At the DFT-HSE06 level, trigonal K₆O₂S in P3̄1m, no. 162 (at 6 GPa) shows a theoretical smallest direct gap of 2.847 eV.
At the mBEEF level, rhombohedral Hg₄ZnS₄Se in R3m, no. 160 shows a theoretical smallest direct gap of 0.174 eV.
At the DFT-PBEsol level, Rb2CsKAg4Se4 in C2/m (remark: doubtful: the gap is so narrow that the bands may be crossed or inverted) shows a theoretical smallest direct gap of 0.085 eV.
According to r²SCANh+SOC, HP-Bi₂O₃ has a theoretical smallest direct gap of 2.687 eV. In the lab, Bi2O3 (β, tetragonal, P-421c) shows a band gap of 2.58 eV.
According to PBE0, CsSrCO3F in P-6m2 has a theoretical smallest direct gap of 6.824 eV.
At the GW (G0W0 from r²SCAN) level, rhombohedral MgSnBr₆ in R3̄, no. 148 shows a theoretical smallest direct gap of 3.014 eV.
At the vdW-DF2 level, tetragonal Cs₂GeCl₅Br in I4mm, no. 107 (+1.6% uniaxial strain along [110]) shows a theoretical smallest direct gap of 0.915 eV.
According to LDA+U+SOC, rhombohedral MoCl₃ in R3̄c, no. 167 has a theoretical smallest direct gap of 0.542 eV.
According to DFT-HSE06, Li3As in Pm-3n has a theoretical smallest direct gap of 1.531 eV.
At the r²SCAN+D3(BJ)-ATM level, trigonal Mg₂TiO₄ in P3̄m1, no. 164 (+4.5% shear strain between [1-100] and [0001]) shows a theoretical smallest direct gap of 4.931 eV.
At the M06-SX level, orthorhombic Sr₂Bi₂O₇ in Imma, no. 74 shows a theoretical smallest direct gap of 2.348 eV.
At the optB88-vdW level, orthorhombic BaO₃ in Aea2, no. 41 shows a theoretical smallest direct gap of 2.093 eV.
According to DFT-PBEsol, Sc2InAlN4 in R-3m has a theoretical smallest direct gap of 2.025 eV.
According to DFT-HSE06, orthorhombic PbHg₄S₅ in Imm2, no. 44 has a theoretical smallest direct gap of 1.592 eV.
At the DFT-HSE06 level, trigonal Zn₃Cd₃SeTe₅ in P3m1, no. 156 shows a theoretical smallest direct gap of 1.161 eV.
At the HISS level, tetragonal In₂GeTe in I4̄2d, no. 122 (+1.6% biaxial strain in the (001) plane) shows a theoretical smallest direct gap of 0.692 eV, an energy relative to the unstrained cell of 3.443 meV/atom and a mean in-plane stress, positive in tension of 1.053 GPa.
At the DFT-HSE06 level, orthorhombic Mg₇CdO₈ in Cmmm, no. 65 (on the lattice of Mg7ZnO8) shows a theoretical smallest direct gap of 5.625 eV.
According to DFT-PBEsol, trigonal B₃PAsSb in P3m1, no. 156 (-1.5% biaxial strain in the (0001) plane) has a theoretical smallest direct gap of 1.700 eV.
At the DFT-HSE06 level, Na3HF2 in Immm shows a theoretical smallest direct gap of 6.870 eV.
According to DFT-HSE06, tetragonal CsBrF in I4/mmm, no. 139 has a theoretical smallest direct gap of 4.097 eV.
At the MVS level, tetragonal Cd₅S₃Se₂ in I4̄m2, no. 119 (-2% uniaxial strain along [001]) shows a theoretical smallest direct gap of 1.984 eV.
According to DFT-PBEsol, cubic LiCaCoH₆ in F4̄3m, no. 216 has a theoretical smallest direct gap of 1.861 eV.
At the DFT-PBEsol level, CdS in Pmmn shows a theoretical smallest direct gap of 1.119 eV. Experiment gives CdS (P63mc) a band gap of 2.58 eV (at 1.3 K).
According to DD-r²SCANH, AlSbO4 in P3121 (on the lattice of AlAsO4) has a theoretical smallest direct gap of 6.559 eV.